compound & symmetry & system & observed & functional & remark & result \\
\hline
cubic diamond (carbon) & - & pressurized to 15 GPa & C (diamond, Fd-3m) at ambient pressure: band gap = 5.5 eV & GW (G0W0 from PBE) & - & theoretical VBM–CBM gap 5.63 eV \\
ZnSiN2 & R3m & - & - & vdW-DF & - & conduction-band effective mass 0.21 m₀ \\
In2S3 & R-3c & - & volume = 21.83 Å³/atom (diffraction) & PET-OMAD-S (machine-learned potential) & - & mean atomic volume 22.0 Å³ per atom \\
AlSb & F-43m & at 6 GPa & AlSb (F-43m) at ambient pressure: shear modulus = 31.9 GPa, Young's modulus = 83 GPa (polycrystal, 298 K), C12 = 43.4 GPa (single crystal, 300 K), Poisson's ratio = 0.268 (isotropic average of measured elastic constants); AlSb (sphalerite, F-43m) at ambient pressure: C11 = 89.39 GPa (300 K, ultrasonic wave propagation), C44 = 41.55 GPa (300 K, ultrasonic wave propagation) & PET-OMAD-S (machine-learned potential) & - & Hill-averaged shear modulus GH 26.80 GPa; polycrystalline Young's modulus (Hill) 72.10 GPa; elastic stiffness c11 99.88 GPa; elastic stiffness c12 66.37 GPa; elastic stiffness c44 36.73 GPa; Poisson's ratio νH in the Hill approximation 0.345 \\
Y2BiAs & P4/mmm, #123 & - & - & PBE & - & mean atomic volume 28.3 Å³ per atom \\
sodium telluride & Fm-3m, #225 & pressurized to 2 GPa & - & r²SCAN+D3(BJ) & - & conduction-band effective mass 0.24 m₀ \\
ZrCu2In & Fm-3m, #225 & - & - & PBEsol & - & elastic stiffness c44 78.79 GPa; Poisson's ratio νH in the Hill approximation 0.316; vL (polycrystal) 4.890 km/s; S-wave velocity of the polycrystalline material 2.538 km/s; Debye temperature from elastic constants 335.7 K \\
silicon carbide & P3m1, #156 & - & SiC (R3m): volume = 10.33 Å³/atom (diffraction) & PBEsol & - & mean atomic volume 10.4 Å³ per atom \\
zinc-blende gallium(III) phosphide & F-43m, #216 & -0.75% biaxial strain parallel to (001) & GaP (F-43m): electron mass = 0.25 m_e (n-type, cyclotron mass, B along [100], pulsed-field cyclotron resonance) & PBE+D3(BJ) & - & conduction-band effective mass 0.32 m₀ \\
α-titanium & P63/mmc, #194 & -2.4% biaxial strain parallel to (0001) & unstrained Ti (P63/mmc): volume = 17.66 Å³/atom (diffraction) & r2SCAN & - & mean atomic volume 16.8 Å³ per atom \\
GeSi3 & P3m1, #156 & - & - & PBEsol & doubtful: the gap is so narrow that the bands may be inverted & conduction-band effective mass 0.27 m₀ \\
zinc-blende cadmium telluride & - & pressurized to 4 GPa & CdTe (zincblende, F-43m) at ambient pressure: hole mass = 0.66 m_e & PBE & - & hole effective mass mh* harmonically averaged over directions 0.164 m₀ \\